{"compound": "beta-gallium sesquioxide", "space_group": "C2/m", "system": "-2.4% (100) biaxial strain", "method": "r2SCAN meta-GGA", "cell length a [angstrom]": 12.56, "unit-cell parameter b [angstrom]": 2.966, "c-axis length [angstrom]": 5.669, "mass per unit volume [g/cc]": 6.045, "average nearest-neighbour interatomic distance [angstrom]": 1.849, "d_min(O–first shell) [angstrom]": 1.822, "measured": "Ga2O3 (beta (monoclinic), C2/m): a = 12.2 Å (300 K, on the paper's own axes); unstrained Ga2O3 (beta, C2/m): density 5.88 g/cm³"}